Computed values

| Formula | Space group | Case | Theory | Calculated E_g [eV] | experiment |
|---|---|---|---|---|---|
| BiMgSbF12 | No. 1 | (001) biaxial strain, ε_∥ = +3%, ε_⊥ = 0 | HSE12 | 5.6 | - |
| LaAuGaAl2 | Imm2 | - | WC | 0.0 | - |
| ordered Ga0.75Al0.25P0.5As0.5 | No. 35 | - | PBEsol | 1.2 | - |
| wurtzite-derived Mg2PN3 | - | +2% (100) biaxial strain | DD-r2SCANH | 5.9 | unstrained Mg2PN3 (Cmc21): band gap 5.0 eV (powder, diffuse reflectance) |
| FeNiP | P-62m | - | r2SCAN+rVV10 | 0.0 | - |
| AuYBaTe3 | No. 11 | - | TASK | 1.0 | - |
| ZrSrO3 | No. 148 | - | LDA | 4.7 | - |
| GaAlB2N4 | Cm | -1.6% biaxial strain in the (100) plane | HSE06 | 5.2 | - |
| Sn2InNi3 | No. 191 | - | PBEsol | 0.0 | - |
| CsBrCl | C2/m | - | r2SCAN | 2.7 | - |
| AlIn2As3 | No. 164 | - | rSCAN | 0.0 | - |
| GaZr4Sc | No. 65 | - | PBEsol | 0.0 | - |
| WMo2Se2Te4 | P3m1 | -1% biaxial strain in the (0001) plane | HISS | 1.0 | - |
| ordered Ge2.5Sn0.5N4 | No. 166 | - | HSE06 | 2.7 | - |
| Ba2SrP2O6 | C2/m | on the lattice of Ba2SrB2O6 | TASK | 0.9 | - |
| ZnCdMgO3 | No. 164 | -3% strain applied along the [0001] axis | HSEsol | 2.7 | - |
| GaCuSeTe | No. 9 | - | GW (G₀W₀@PBE) | 0.8 | GaCuSeTe (I-42d): band gap 1.5 eV (film, optical transmittance and reflectance) |
| Zr3ZnGa3Ge2 | P-62m | - | HSE06 | 0.0 | - |
| Al2MgGeO6 | No. 146 | lattice parameters set to MgAl2SnO6 values | r2SCAN | 4.6 | - |
| r-BN | R3m | at 4.5 GPa | HSE06 | 5.2 | BN (3-layer polytype, R3m) at ambient pressure: optical gap 5.95 eV (8 K, micro-photoluminescence) |
| AgInCl4 | I-4 | at 3 GPa | rev-vdW-DF2 | 2.3 | - |
| AlB2-type MnB2 | No. 191 | [0001]–[11-20] shear strain: +3.38% | PBEsol+DMFT | 0.0 | unstrained MnB2 (P6/mmm): band gap 0 eV (a metal, no gap) |
| ScY2MgN | No. 123 | - | r2SCAN | 0.0 | - |
| α-MgH2 | - | 3 GPa | LDA | 3.4 | - |